Compound, Space group, System, Method, Remark, Result, experiment
ordered Mg0.5Zn0.5O, P4/mmm, uniaxial [110] strain of -3%, r2SCAN, -, "energy relative to the unstrained cell 6.192 meV/atom; uniaxial stress, positive in tension -7.276 GPa", -
Li2Ba2ZrS5, C2/m, ε_biax = +0.5% in the (001) plane, evGW0@r2SCAN, -, calculated band gap 2.49 eV, -
wurtzite CdTe, P6_3mc, "uniaxial strain ∥ [0001]: +1%, transverse dimensions constant", PBEsol, -, "energy relative to the unstrained cell 0.552 meV/atom; uniaxial stress, positive in tension 0.710 GPa", -
AlAu3, Pm-3m, -, HISS, -, calculated band gap 0.00 eV, -
ZrNi6Al, P4/mmm, at a pressure of 8 GPa, PBEsol, -, calculated band gap 0.00 eV, -
YNi4Ga, Cmmm, in the YNi4Si lattice, r2SCAN, without LO-TO splitting, top optical phonon 339 cm-1, -
Mg2CdZnSe4, R3m, -, r2SCAN, without LO-TO splitting, top optical phonon 326 cm-1, -
Na5LiO6, R32, -, PBEsol, -, hole mass (harmonic mean over directions) 2.888 m_e; highest zone-centre vibration of the computed cell 768.5 cm⁻¹, -
Lu2CrO6, I-42m, +1.5% shear strain between [110] and [001], PBEsol, without LO-TO splitting, top optical phonon 967 cm-1, -
Zr2PbGeS6Se2, Cm, at a pressure of 1.5 GPa, LDA, -, calculated band gap 0.32 eV, -
Cd2Pb2AsP2Sb, C2, -, r2SCAN, without LO-TO splitting, top optical phonon 280 cm-1, -
Ti2CAs, P6_3/mmc, -, HSE06, -, volume 13.0 Å³/atom, -
Ti2Te3, R-3m, -, rev-vdW-DF2, -, volume 25.3 Å³/atom, -
Mg2ScSn, P4/mmm, ε_biax = -1.2% in the (001) plane, PBEsol, -, volume 20.9 Å³/atom, -
delafossite AgInO2, -, uniaxial [1-100] strain of -1.2%, GLLB-SC, -, calculated smallest direct gap 2.018 eV, "unstrained AgInO2 (3-layer polytype, R-3m): smallest direct gap 3.0 eV (powder, diffuse reflectance)"
Mg2Al3InO8, Cm, -, DD-r2SCANH+SOC, -, calculated band gap 6.76 eV, -
hexagonal close-packed Ir, -, "+3.6% (11-20) biaxial strain, out-of-plane dimension fixed", optB88-vdW, without LO-TO splitting, top optical phonon 145 cm-1, -
Nb2C, P-3m1, uniaxial [0001] strain of -2.4%, rSCAN, -, volume 13.9 Å³/atom, -
BaCaGe4Se10, P1, -, r2SCAN, -, mean electron mass 0.40 m_e, -
TiAlO3, R-3, -, r2SCAN, -, lattice constant a 4.895 Å; lattice constant c 13.76 Å; density 4.287 g/cm³; mean distance to the nearest neighbour 1.886 Å, -
BaSrHf3Se8, Cm, -, r2SCAN+D3(BJ), doubtful, hole mass (harmonic mean over directions) 0.792 m_e, -
NbVO5, P4/nmm, -, HSE06, -, calculated band gap 3.16 eV, -
chalcopyrite CdGeP2, -, -, PBE0, without LO-TO splitting, top optical phonon 396 cm-1, -
Zn3Cd2In2S8, F222, ε_biax = -3.6% in the (001) plane, r2SCAN, -, volume 22.4 Å³/atom, -
diamond (C), -, shear strain of +1.12% between the [001] and [110] directions, r2SCAN, -, calculated band gap 4.34 eV, "unstrained C (diamond, Fd-3m): band gap 5.47 eV (300 K)"
KF, Fm-3m, -0.8% biaxial strain in the (111) plane, PBEsol, -, volume 18.6 Å³/atom, unstrained KF (Fm-3m): volume 19.11 Å³/atom (diffraction)
Sr2ScAgO4, P4/mmm, in the Ba2ScAgO4 lattice, TASK, -, calculated smallest direct gap 3.333 eV, -
Nb6VAl, Cmmm, -, BLYP, -, density of states within about 0.2 eV of the Fermi level 1.107 states/eV per atom, -
Cs4TlBr5, I4, +1% biaxial strain in the (001) plane, DD-r2SCANH+SOC, -, calculated smallest direct gap 6.098 eV, -
Sr2MgN6C6O6, R-3, -, PBEsol, -, static permittivity 8.8, -
SnPb5S6, P-31m, -, PBEsol, -, lowest optical phonon at the zone centre (negative if imaginary) -78.19 cm⁻¹, -
Sc2HfN, Immm, ε_biax = -2.4% in the (001) plane, PBEsol, -, lowest optical phonon at the zone centre (negative if imaginary) 154.3 cm⁻¹, -